Computed values

Within PET-OMat-S (machine-learned potential), scheelite-type VLuO₄ in No. 88 is found to have an atomic volume of 12 Å3/atom. Measurements on VLuO4 (I41/amd) find a volume of 12.80 Å³/atom (298 K, diffraction). the barium lead fluoride Ba₂PbF₆ in No. 71 was studied in PET-MAD-S 1.6 (machine-learned potential), where its atomic volume equals 19 Å3/atom. Within PET-MAD-S 1.6 (machine-learned potential), the cesium gold phosphide CsAu₂P in No. 63 is found to have an atomic volume of 31 Å3/atom. the Sc-Ag-Al compound ScAgAl in No. 190 was studied in DFT-HSE06, where its atomic volume equals 19 Å3/atom. the Ti-Cr-Al compound TiCrAl₆ in No. 123 was studied in MACE-MPA-0 (machine-learned potential), where its atomic volume equals 15 Å3/atom. Within DFT-HSE06, the sodium oxide NaO in No. 187 is found to have an atomic volume of 13 Å3/atom. Experiment gives NaO (P-62m) a volume of 12.40 Å³/atom (diffraction). Within DFT-r2SCAN, BiSbOS₂ in No. 36 is found to have an atomic volume of 22 Å3/atom. the cesium rubidium lithium antimonide CsRbLiSb in No. 11 was studied in revTPSS, where its atomic volume equals 42 Å3/atom. Mg₄N₂HF in No. 74 was studied in DFT-HSE06, where its atomic volume equals 11 Å3/atom. Within DFT-PBEsol, Sc3Ti3FeBi2 in P-62m is found to have an atomic volume of 20 Å3/atom. CrCo3 in P63/mmc was studied in DFT-PBEsol (remark: doubtful), where its atomic volume equals 10 Å3/atom. Within PET-MAD-S 1.6 (machine-learned potential), BaSrGe2 in Pmc21 is found to have an atomic volume of 31 Å3/atom. ScPt3Al2 in P63/mmc was studied in DFT-PBEsol, where its atomic volume equals 16 Å3/atom. Zr₈N₂O in No. 12 was studied in DFT-r2SCAN, where its atomic volume equals 18 Å3/atom. Within PET-OMAD-S (machine-learned potential), the Zr-Ga compound Zr₅Ga₃ in No. 140 is found to have an atomic volume of 19 Å3/atom. Cs2CeI6 in P-3m1 was studied in DFT-r2SCAN, where its atomic volume equals 48 Å3/atom. Within MACE-MPA-0 (machine-learned potential), Ti2MoAu in P4/mmm is found to have an atomic volume of 16 Å3/atom. the zirconium palladium platinum silicide Zr₂PdPt₃Si₄ in No. 21 was studied in MACE-MPA-0 (machine-learned potential), where its atomic volume equals 16 Å3/atom. Within PET-OMAD-S+D3(BJ) (machine-learned potential), La8P8Se7S in Pm is found to have an atomic volume of 23 Å3/atom. the Pd-Pt-Cu compound PdPt₃Cu₄ in No. 229 was studied in DFT-PBEsol, where its atomic volume equals 13 Å3/atom. Sr6Pt2Pd in P-31m was studied in MACE-MPA-0 (machine-learned potential), where its atomic volume equals 39 Å3/atom. Within PET-MAD-S 1.6 (machine-learned potential), the Ca-Pd-Au compound Ca₄Pd₂Au in No. 166 is found to have an atomic volume of 25 Å3/atom. TaTi3Cu3 in P6mm was studied in DFT-PBEsol, where its atomic volume equals 14 Å3/atom. 2H-AuAlO2 in P63/mmc was studied in SevenNet-l3i5 (machine-learned potential), where its atomic volume equals 12 Å3/atom. Within DFT-PBEsol, the tantalum niobium nitride TaNbN₂ in No. 187 is found to have an atomic volume of 11 Å3/atom. the Pd-Cu-In compound Pd₅CuIn₄ in No. 123 was studied in DFT-r2SCAN, where its atomic volume equals 17 Å3/atom. Cd₂Sn₄Te₅S in No. 65 was studied in DFT-PBEsol, where its atomic volume equals 29 Å3/atom. Within DFT-PBEsol, Sr₃NBi in No. 221 is found to have an atomic volume of 28 Å3/atom. Pt₄S₆TeSe in No. 8 was studied in r²SCAN+D3(BJ), where its atomic volume equals 20 Å3/atom. Within DFT-r2SCAN, orthorhombic TlO₄Cl is found to have an atomic volume of 17 Å3/atom. When it is measured, the volume is 17.02 Å³/atom (diffraction). Within DFT (LDA), the potassium scandium telluride KScTe₄ in No. 125 is found to have an atomic volume of 30 Å3/atom. Within DFT-PBEsol, the yttrium palladium aluminum silicide Y₃PdAl₃Si₂ in No. 189 is found to have an atomic volume of 19 Å3/atom.